* Ti8C5 (R-3m): isotropic Eliashberg theory in r2SCAN superconducting critical temperature Tc from the isotropic Eliashberg equations 0.0 K
* ordered Ta0.5Nb0.5O2 (C2/m, No. 12): AMSET without the carriers' screening of phonons (r2SCAN's bands fitted to HSE06's, with spin-orbit coupling) AMSET-calculated hole mobility μh at 600 K 2 cm² V⁻¹ s⁻¹, AMSET-calculated p-type power factor maximized over carrier concentration at 600 K 3.3 μW/(cm K²), Seebeck coefficient calculated with AMSET at 600 K and a hole concentration of 10¹⁹ cm⁻³ 527 μV K⁻¹, ZT_max (p-type, T = 600 K, κph assumed) 0.19, AMSET hole mobility along the second-best axis at 600 K 2 cm² V⁻¹ s⁻¹, inverse hole lifetime due to polar phonons in the impurity-free crystal at 600 K 212.6 per ps
* IrBa3O6 (C2/m, No. 12): an independent-particle absorption spectrum (r2SCAN, shifted to HSE06's gap) static birefringence Δn (IPA) 0.070, variation of the optical absorption onset with polarisation 0.07 eV, n(0) (IPA) 2.27, high-frequency dielectric constant ε∞ in the independent-particle approximation 5.14, theoretical maximum solar cell efficiency for a film 50 nm thick 7.6 %, theoretical optical absorption edge minus bandgap 0.38 eV
* Ga3Fe2Mn4 (P-3m1, No. 164): r2SCAN meta-GGA formation enthalpy -0.13 eV/atom
* SiSe (Pmna): r2SCAN+rVV10 formation enthalpy -0.31 eV/atom
* MgWIr2 (Fm-3m): r2SCAN meta-GGA crystal density 16.26 g/cm^3, signed distance to the hull of all other phases (positive above) 263 meV/atom, cohesion energy 6.10 eV/atom, density of states at the Fermi energy 0.56 per eV per atom
* calcium indate (Fd-3m, No. 227): HSE06 hybrid DFT theoretical min. direct gap 3.56 eV [observed: CaIn2O4 (orthorhombic, Pnma): band gap = 3.88 eV (powder, diffuse reflectance)]
* Al2Mo3GeSi3 (C2, No. 5): r2SCAN+rVV10 net magnetization 0.00 μB per atom
* tungsten aluminum boride (Cmcm, No. 63): derived from Eliashberg theory (on r2SCAN's linear response, with PBEsol's spin-orbit correction) depairing current density Jd of the defect-free crystal 0.00 MA/cm²
* Hg4In5Te (R-3m): r2SCAN+rVV10 bulk elastic modulus 40 GPa
* calcite-type gallium borate: r2SCANh ion-clamped dielectric constant 3.35, frequency of the lowest Γ-point optical mode 226 cm^-1, max. Gamma-point phonon frequency (incl. LO/TO splitting) 1442 cm^-1
* cobalt disulfide (210) (Pa-3, No. 205): r2SCAN meta-GGA surface energy σ 0.90 J/m2
* ZnLa2O4 (Pnma, No. 62): HSE06 hybrid DFT a-axis lattice thermal conductivity at 300 K (BTE, HSE06) 3.58 W m-1 K-1, b-axis lattice thermal conductivity at 300 K (HSE06, phonon BTE) 4.33 W m-1 K-1, phonon thermal conductivity along c at 300 K from Boltzmann transport calculations with the HSE06 hybrid functional 2.62 W m-1 K-1, Λ50 at 300 K (phonon BTE, HSE06) 51.3 nm, HSE06-BTE average κ_lat at 300 K with no isotope scattering 3.52 W m-1 K-1, fraction of the scattering of heat-carrying phonons arising from four-phonon (4ph) processes in an HSE06 Boltzmann transport calculation at 300 K 7.0 %
* Fe5Ga3Ge2 (Cmcm): r2SCAN meta-GGA modulus of rigidity 68 GPa, elastic modulus 173 GPa
* GePN3 (Cc, No. 9): r2SCAN meta-GGA bulk elastic modulus 121 GPa
* L12 InAg3: r2SCAN meta-GGA formation enthalpy -0.04 eV/atom
* SnCrKS4 (Pm, No. 6): r2SCAN meta-GGA V/N 24.6 Å3/atom
* GaCdSbTe (Pca2_1, No. 29): r2SCAN+rVV10 net magnetization 0.00 μB per atom
* phosphorus sesquisulfide (Pnma, No. 62): r2SCAN+D4 maximum zone-center phonon frequency without the nonanalytic correction 490 cm^-1, strongest IR peak intensity normalized to the sum of all IR intensities 18 %, IR intensity of the strongest mode 43 km/mol per formula unit, summed intensity of all IR-active modes per unit volume 1.35 km/mol per Å³
* Sn4Li3Se8 (20-25) (R-3m, No. 166): r2SCAN+rVV10 surface energy σ 0.43 J/m2
* Bi3Sc4Te (Cmmm, No. 65): r2SCAN meta-GGA bulk elastic modulus 64 GPa
* potassium aluminum molybdate (P-3m1, No. 164): an independent-particle absorption spectrum (r2SCAN, shifted to HSE06's gap) theoretical optical absorption edge minus bandgap 0.11 eV, birefringence at 589 nm 0.037, refractive index n (λ = 589 nm) 1.85
* gamma-calcium orthogermanate: Boltzmann equation in r2SCAN off-diagonal fraction κOD/κL at 300 K (BTE, r2SCAN) 5.00 %, r2SCAN Boltzmann-transport lattice thermal conductivity anisotropy (highest/lowest direction) at 300 K 1.57, lattice thermal conductivity along the least conductive direction at 300 K (BTE, r2SCAN) 5.14 W m-1 K-1, mean relative spectral width of the phonon modes at 300 K from Boltzmann transport theory at the r²SCAN level 1.60 %, mean phonon thermal conductivity at 300 K calculated with the r2SCAN functional 7.06 W m-1 K-1 [observed: Ca2GeO4 (cunyite, Pnma): thermal conductivity = 0.03 W/(cm K) (298 K, Cr4+-doped laser crystal)]
* Co3Fe (Pm-3m, No. 221): r2SCAN meta-GGA net magnetization 2.04 μB per atom
* Mo2Sr3O7 (C2/c, No. 15): r2SCAN+U largest local moment 1.02 Bohr magnetons, Js 0.00 T, ferromagnetic stabilization energy relative to the lowest competing magnetic order -96 meV per magnetic atom
* CaBi2Se4 (Pnma): r2SCAN meta-GGA formation enthalpy -0.92 eV/atom
* Ca3BN3 (P4/mmm, No. 123): r2SCAN meta-GGA maximum directional lattice thermal conductivity at 300 K from the Boltzmann transport equation with r2SCAN 13.20 W m-1 K-1
* calcium tantalum oxynitride (Pmc2_1, No. 26): HSE06 hybrid DFT V/N 12.3 Å3/atom
* Pt5Se2 (C2/c, No. 15): r2SCAN meta-GGA net magnetization 0.00 μB per atom
* In4SeS3 (Pmn21): r2SCAN+rVV10 V/N 30.2 Å3/atom
* Ta3Al (Pm-3n), (111) surface: r2SCAN meta-GGA surface energy σ 2.29 J/m2
* AgI4 (P1, No. 1): r2SCAN+rVV10 crystal density 5.29 g/cm^3, cohesion energy 1.89 eV/atom